Calculated properties

crystal  symmetry  system  method  result  experiment
ZnCu₂O₄  Fddd  -  PBE+D3  calculated maximum gap around the Fermi energy 0.273 eV; calculated electronic gap between occupied and empty levels 0.273 eV  -
ZnMgO₂  P3m1  neutral missing oxygen atom (next to 3 Mg and 1 Zn), 36-atom supercell  PBE0@PBE  calculated maximum gap around the Fermi energy 3.152 eV; calculated electronic gap between occupied and empty levels 3.152 eV  Mg0.5Zn0.5O (alloy): band gap 4.5 eV (film, metastable solid solution)
Al₆GaP₅As₂  R3m  neutral arsenic-on-phosphorus antisite (site 1 of 5), 42-atom supercell  GGA-PBE  calculated maximum gap around the Fermi energy 1.305 eV; calculated electronic gap between occupied and empty levels 1.305 eV  -
GeSi₃O₈  Cmmm  neutral germanium-on-silicon antisite (site 1 of 2), 24-atom supercell  LDA  calculated maximum gap around the Fermi energy 3.179 eV; calculated electronic gap between occupied and empty levels 3.179 eV  -
WSSe  Pm  -  optB88-vdW  calculated maximum gap around the Fermi energy 0.884 eV; calculated electronic gap between occupied and empty levels 0.884 eV  WSSe (P3m1): optical gap 1.9 eV (film, 1 layer, 0 K, photoluminescence)
Al5P3As2  I-4m2  neutral Al-on-P antisite (site 1 of 2), 50-atom cell  HSE06  calculated maximum gap around the Fermi energy 0.780 eV; calculated electronic gap between occupied and empty levels 0.780 eV; total spin moment per cell 2 Bohr magnetons; maximum local spin moment 0.171 Bohr magnetons  -
rutile-type CoF₂  -  neutral fluorine self-interstitial, 24-atom supercell  HSEsol  calculated maximum gap around the Fermi energy 3.960 eV; calculated electronic gap between occupied and empty levels 0.000 eV; total spin moment per cell 25 Bohr magnetons; maximum local spin moment 2.871 Bohr magnetons  -
thortveitite-type In₂Si₂O₇  -  bismuth replacing silicon, on 1 of 6 sublattice sites  HSE06@PBE  calculated maximum gap around the Fermi energy 1.455 eV; calculated electronic gap between occupied and empty levels 1.354 eV; total spin moment per cell 1 Bohr magnetons; maximum local spin moment 0.170 Bohr magnetons  -